First-principles data

[PBE] Ta3AlC2 (P63/mmc), +2.4% biaxial strain in the (10-10) plane: volume = 13.8 Å³ per atom [expt.: unstrained Ta3AlC2 (P63/mmc): volume = 13.18 Å³/atom (293 K, diffraction)]